DFT results

compound & space group & experiment & method & volume [A^3/atom] \\
\hline
sodium silver oxide NaAgO & P4/mmm & NaAgO (I-4m2): volume = 17.37 Å³/atom (diffraction) & SevenNet-l3i5 (machine-learned potential) & 16.0 \\